{"compound": "Pr2CoAlO6", "space_group": "No. 148", "method": "DFT-r2SCAN", "mean linear thermal expansion at 300 K in the full quasi-harmonic approximation by r2SCAN [10⁻⁶/K]": 7.8, "share of the positive part of the expansion at 300 K that modes with a negative Grüneisen parameter cancel, by r2SCAN [%]": 0.0}
{"compound": "MnCrTe2I", "space_group": "No. 62", "system": "transition: Curie", "method": "r²SCAN fit to orders, mean field", "mean-field Curie temperature by the fit to orders [K]": 496}
{"compound": "CuMnO2", "space_group": "C2/c", "method": "r²SCAN+U", "formation energy [eV per atom]": -1.5}
{"compound": "LiV2F6", "space_group": "P312", "method": "DFT-HSE06", "band gap by HSE06 [eV]": 1.13}
{"compound": "YAgGa", "space_group": "No. 12", "method": "DFT-r2SCAN", "calculated band gap [eV]": 0.0}
{"compound": "CsCaLuF6", "space_group": "No. 216", "method": "DFT-r2SCAN", "centre of the filled Cs p states [eV]": -4.97}
{"compound": "Mg2As2O7", "space_group": "No. 8", "method": "r²SCAN+rVV10", "shear modulus [GPa]": 52, "Young's modulus [GPa]": 130}
{"compound": "Be3N2", "space_group": "P63/mmc", "method": "AFQMC on cohesion (with the RPA's size correction)", "cohesive energy by AFQMC [eV per atom]": 5.25, "share of the cohesive energy that comes from correlation [%]": 30}
{"compound": "Sr4CoO5", "space_group": "No. 11", "method": "r²SCAN+U", "density [g/cm³]": 5.04}
{"compound": "Gd4Zr3O12", "space_group": "No. 2", "method": "DFT-r2SCAN", "magnetic moment [μB per atom]": 0.0}
{"compound": "KPdI3", "space_group": "No. 65", "method": "r²SCAN+rVV10", "calculated band gap [eV]": 0.7}
{"compound": "Li2CoVO4", "space_group": "No. 7", "method": "r²SCAN+rVV10", "largest atomic moment [μB]": 2.30, "magnetisation [T]": 0.27, "lead of parallel spins over the best other order [meV per magnetic atom]": 9}
{"compound": "NaTe4", "space_group": "No. 2", "method": "r²SCAN+rVV10", "density [g/cm³]": 5.46, "energy above competing phases [meV/atom]": 56, "cohesive energy [eV/atom]": 2.55, "states at Fermi level [per eV per atom]": 0.38}
{"compound": "RbLiSi2O5", "space_group": "No. 18", "method": "DFT-r2SCAN", "magnetic moment [μB per atom]": 0.0}
{"compound": "W2Co3Be", "space_group": "No. 63", "method": "DFT-r2SCAN", "formation energy [eV per atom]": 0.0}
{"compound": "Si2BON3", "space_group": "No. 190", "method": "DFT-r2SCAN", "magnetic moment [μB per atom]": 0.0}
{"compound": "VO2(B)", "space_group": "C2/m", "method": "DFT-PBE", "volume [Å³ per atom]": 11, "experiment": "volume 11.42 Å³/atom (diffraction)"}
{"compound": "vacancy-ordered double perovskite Rb2PdI6", "method": "HSEsol", "magnetic moment [μB per atom]": 0.0}
{"compound": "Li2FeCl4", "space_group": "No. 65", "method": "r²SCAN+rVV10", "formation energy [eV per atom]": -1.7}
{"compound": "K2NiF4-type K2ZnF4", "method": "DFT-PBE", "calculated least direct gap [eV]": 5.50}
{"compound": "Na4TlBr5", "space_group": "No. 87", "method": "r²SCAN+rVV10", "formation energy [eV per atom]": -1.6}
{"compound": "La2Ta17", "space_group": "I4/mmm", "method": "DFT-r2SCAN", "largest atomic moment [μB]": 0.09, "magnetisation [T]": 0.02, "size of the spin polarisation at Fermi level [%]": 1, "lead of parallel spins over the best other order [meV per magnetic atom]": 0.0}
{"compound": "NaZnAlAs2", "space_group": "No. 156", "method": "DFT-r2SCAN", "formation energy [eV per atom]": -0.6}
{"compound": "IrPt2B2", "space_group": "No. 194", "method": "DFT-r2SCAN", "formation energy [eV per atom]": -0.2}
{"compound": "orthorhombic BaI2", "space_group": "No. 62", "method": "DFT-PBEsol", "change of the gap with temperature near 300 K at a fixed lattice [meV/K]": -1.371, "electronic permittivity in PBEsol": 4.5, "static permittivity in PBEsol": 13.7, "mean energy of the polar phonons in PBEsol [meV]": 11}
{"compound": "AlBS3", "space_group": "No. 169", "method": "DD-r²SCANH", "excess of the least direct gap over the band gap by DD-r2SCANH [eV]": 0.41}
{"compound": "Hg3CrSe2F6", "space_group": "No. 164", "method": "r²SCAN+U+rVV10", "remark": "the magnetic order is undecided", "magnetic moment [μB per atom]": 0.2}
{"compound": "NaAg(NO2)2", "space_group": "No. 25", "method": "DFT-r2SCAN", "magnetic moment [μB per atom]": 0.0}
{"compound": "Ni2Si3", "space_group": "No. 164", "method": "DFT (LDA)", "formation energy [eV per atom]": -0.3}
{"compound": "MnPO4", "space_group": "No. 15", "method": "r²SCAN fit to orders, mean field", "mean-field Curie temperature by the fit to orders [K]": 34}
{"compound": "Rb2LiVI6", "space_group": "No. 12", "method": "r²SCAN+rVV10", "remark": "the magnetic order is undecided", "magnetic moment [μB per atom]": 0.0}
{"compound": "RbKI2", "space_group": "No. 166", "method": "r²SCAN+rVV10", "density [g/cm³]": 3.43, "energy above competing phases [meV/atom]": 1, "cohesive energy [eV/atom]": 2.87}